Calculated properties

CuAu-type In$_{0.5}$Ga$_{0.5}$P | DFT-PBEsol | Voigt–Reuss–Hill shear modulus: 40.36 GPa | isotropic Young's modulus in the Voigt–Reuss–Hill (VRH) scheme: 102.6 GPa | elastic stiffness c11: 135.6 GPa | elastic stiffness c12: 30.55 GPa | elastic stiffness c13: 56.68 GPa
hcp gold | PET-OMat-S (machine-learned potential) | Voigt–Reuss–Hill shear modulus: 12.89 GPa | isotropic Young's modulus in the Voigt–Reuss–Hill (VRH) scheme: 37.45 GPa | energy relative to fcc: -0.69 meV per atom | polycrystalline Poisson's ratio ν (Hill average): 0.453 | longitudinal sound velocity v$_l$ (polycrystalline): 2.862 km s⁻¹ | transverse acoustic velocity v$_T$ in polycrystalline form: 0.842 km s⁻¹; vs lab value: Au (Fm-3m): shear modulus = 29 GPa, Young's modulus = 77 GPa (298 K, commercially pure), longitudinal speed of sound = 3.24 km/s (polycrystal, 295 K); Au (phase not stated): Poisson's ratio = 0.42 (rolled, annealed), transverse speed of sound = 1.2 km/s (hard drawn, isotropic)
ordered Mg$_{0.5}$Zn$_{0.5}$Se [R$\bar{3}$m] | PET-MAD-S 1.6 (machine-learned potential) (remark: doubtful: the cell is unstable against strain in DFT) | Voigt–Reuss–Hill shear modulus: 31.66 GPa | isotropic Young's modulus in the Voigt–Reuss–Hill (VRH) scheme: 82.74 GPa | elastic stiffness c11: 120.9 GPa | elastic stiffness c12: 51.83 GPa | elastic stiffness c13: 41.69 GPa | elastic stiffness c33: 130.0 GPa
Al$_5$CoWTi [P4/mmm] | EAM (force field) | Voigt–Reuss–Hill shear modulus: 35.49 GPa | isotropic Young's modulus in the Voigt–Reuss–Hill (VRH) scheme: 96.94 GPa | elastic stiffness c11: 154.2 GPa | elastic stiffness c12: 118.3 GPa | elastic stiffness c13: 101.3 GPa | elastic stiffness c33: 138.6 GPa
ScInCdO$_4$ [R3m] | SevenNet-l3i5 (machine-learned potential) | Voigt–Reuss–Hill shear modulus: 37.37 GPa | isotropic Young's modulus in the Voigt–Reuss–Hill (VRH) scheme: 102.4 GPa | elastic stiffness c11: 192.5 GPa | elastic stiffness c12: 120.2 GPa | elastic stiffness c13: 86.54 GPa | elastic stiffness c33: 212.8 GPa
Ru$_2$Hf$_3$ [P6$_3$/m] | PET-MAD-S 1.6 (machine-learned potential) | Voigt–Reuss–Hill shear modulus: 31.24 GPa | isotropic Young's modulus in the Voigt–Reuss–Hill (VRH) scheme: 87.34 GPa | elastic stiffness c11: 176.1 GPa | elastic stiffness c12: 129.1 GPa | elastic stiffness c13: 114.2 GPa | elastic stiffness c33: 221.0 GPa
wurtzite gallium monophosphide [P6$_3$mc] | DFT-PBEsol | Voigt–Reuss–Hill shear modulus: 52.30 GPa | isotropic Young's modulus in the Voigt–Reuss–Hill (VRH) scheme: 130.1 GPa | elastic stiffness c11: 161.3 GPa | elastic stiffness c12: 53.78 GPa | elastic stiffness c13: 35.98 GPa; vs lab value: GaP (F-43m): shear modulus = 55.3 GPa (isotropic average of measured elastic constants); GaP (zincblende, F-43m): Young's modulus = 142.9 GPa (isotropic polycrystal average)
Cd$_2$CaP$_2$ [P$\bar{3}$m1] | DFT-PBEsol | Voigt–Reuss–Hill shear modulus: 38.03 GPa | isotropic Young's modulus in the Voigt–Reuss–Hill (VRH) scheme: 95.27 GPa | elastic stiffness c11: 129.0 GPa | elastic stiffness c12: 44.45 GPa | elastic stiffness c13: 34.68 GPa
Hg3S2Te [I-4m2], on the lattice of Cd3S2Te | DFT-PBE | Voigt–Reuss–Hill shear modulus: 10.55 GPa | isotropic Young's modulus in the Voigt–Reuss–Hill (VRH) scheme: 29.57 GPa | elastic stiffness c11: 75.12 GPa | elastic stiffness c12: 31.83 GPa | elastic stiffness c13: 44.80 GPa | elastic stiffness c33: 57.58 GPa
Mn$_2$Cd$_2$O$_7$ [Fd$\bar{3}$m] | MACE-MPA-0 (machine-learned potential) | Voigt–Reuss–Hill shear modulus: 55.18 GPa | isotropic Young's modulus in the Voigt–Reuss–Hill (VRH) scheme: 144.8 GPa | elastic stiffness c11: 200.2 GPa | elastic stiffness c12: 92.79 GPa | elastic stiffness c44: 56.20 GPa | polycrystalline Poisson's ratio ν (Hill average): 0.312
TiVHfO$_6$ [P3m1] | MACE-MPA-0 (machine-learned potential) | Voigt–Reuss–Hill shear modulus: 76.32 GPa | isotropic Young's modulus in the Voigt–Reuss–Hill (VRH) scheme: 207.4 GPa | elastic stiffness c11: 353.5 GPa | elastic stiffness c12: 173.5 GPa | elastic stiffness c13: 206.4 GPa | elastic stiffness c33: 320.4 GPa
Al$_4$NPAs$_2$ [R3m] | PET-OMat-S (machine-learned potential) | Voigt–Reuss–Hill shear modulus: 31.44 GPa | isotropic Young's modulus in the Voigt–Reuss–Hill (VRH) scheme: 83.61 GPa | elastic stiffness c11: 113.4 GPa | elastic stiffness c12: 71.27 GPa | elastic stiffness c13: 47.08 GPa | elastic stiffness c33: 184.1 GPa
AlAs [Pa-3] | PBE+D3(BJ) | Voigt–Reuss–Hill shear modulus: 44.02 GPa | isotropic Young's modulus in the Voigt–Reuss–Hill (VRH) scheme: 109.6 GPa | elastic stiffness c11: 127.3 GPa | elastic stiffness c12: 43.48 GPa | elastic stiffness c44: 45.51 GPa; vs lab value: AlAs (F-43m): shear modulus = 42.4 GPa, Young's modulus = 116 GPa
YLuAl2O6 [P21/c] | SevenNet-l3i5 (machine-learned potential) | Voigt–Reuss–Hill shear modulus: 61.63 GPa | isotropic Young's modulus in the Voigt–Reuss–Hill (VRH) scheme: 160.2 GPa | polycrystalline Poisson's ratio ν (Hill average): 0.299 | longitudinal sound velocity v$_l$ (polycrystalline): 6.185 km s⁻¹ | transverse acoustic velocity v$_T$ in polycrystalline form: 3.310 km s⁻¹ | Θ$_D$ (elastic): 477.9 K
Ga$_2$Sc$_2$YN$_5$ [R$\bar{3}$m] | MACE-MPA-0 (machine-learned potential) | Voigt–Reuss–Hill shear modulus: 82.48 GPa | isotropic Young's modulus in the Voigt–Reuss–Hill (VRH) scheme: 215.0 GPa | elastic stiffness c11: 331.7 GPa | elastic stiffness c12: 129.9 GPa | elastic stiffness c13: 91.26 GPa | elastic stiffness c33: 351.0 GPa
Fe [Fm-3m] | EAM (force field) | Voigt–Reuss–Hill shear modulus: 28.67 GPa | isotropic Young's modulus in the Voigt–Reuss–Hill (VRH) scheme: 78.59 GPa | elastic stiffness c11: 105.5 GPa | elastic stiffness c12: 98.75 GPa | elastic stiffness c44: 80.00 GPa | polycrystalline Poisson's ratio ν (Hill average): 0.370; vs lab value: Fe (Im-3m): Young's modulus = 207 GPa (annealed), Poisson's ratio = 0.293 (293 K, soft); Fe (bcc, Im-3m): shear modulus = 81.6 GPa